Calculated properties

1. PbSnO3 (Amm2): HSE06@PBE theoretical band gap 2.08 eV; vs experiment: PbSnO3 (Fd-3m): band gap = 2.8 eV (powder, UV-vis diffuse reflectance)
2. ordered In$_{0.75}$Ga$_{0.25}$N (Pm): LAK theoretical band gap 0.73 eV
3. rutile GeO2 (P42/mnm), at 5 GPa: PBE+D3 theoretical band gap 1.32 eV; vs experiment: GeO2 (rutile, P42/mnm) at ambient pressure: band gap = 4.6 eV (single crystal, spectroscopic ellipsometry)
4. TiNi15Al4 (P4/mmm), +1.5% biaxial strain in the (110) plane: LDA theoretical band gap 0.00 eV
5. ordered Mg$_{0.5}$Zn$_{0.5}$O (C2/m): PBE0@PBE theoretical band gap 4.52 eV; vs experiment: Mg0.5Zn0.5O (alloy): band gap = 4.5 eV (film)
6. PtSn$_4$ (Ccce), -3.6% equibiaxial strain in (001): AM05 theoretical band gap 0.00 eV; vs experiment: unstrained PtSn4 (orthorhombic PtSn4 type, Ccce): band gap = 0 eV (metallic, no gap)
7. SrHfS$_3$ (P4mm): HSE06@PBE theoretical band gap 1.65 eV
8. ordered MoS$_{0.25}$Se$_{0.25}$Te$_{1.5}$, 2D sheet: HSE03 theoretical band gap 0.00 eV
9. Sc2WN2O2 (P-6m2): HSE06 theoretical band gap 0.00 eV
10. GeTiO3 (P4mm): GW (G0W0@PBE) theoretical band gap 3.04 eV
11. ordered SrZr$_{0.5}$Ti$_{0.5}$O$_3$ (Pmm2): PBE theoretical band gap 2.56 eV
12. Si$_3$N$_4$ (I$\bar{4}$3d), same cell size and shape as Ge$_3$N$_4$: HSE06@PBE theoretical band gap 3.77 eV; vs experiment: unstrained Si3N4 (amorphous): band gap = 5.0 eV (298 K)
13. Pb$_2$Nb$_2$O$_7$ pyrochlore, -1.6% equibiaxial strain in (001): r2SCAN theoretical band gap 1.15 eV
14. ordered Ge$_{0.5}$Si$_{0.5}$O$_2$ (Pmn2$_1$): HSE06@PBE theoretical band gap 4.86 eV
15. Ba2RuPbO6 (P4/mmm), +2.4% uniaxial strain along [100]: PBEsol theoretical band gap 0.00 eV
16. cubic Ag$_2$O: HSE06 theoretical band gap 1.19 eV; vs experiment: band gap = 1.2 eV (300 K)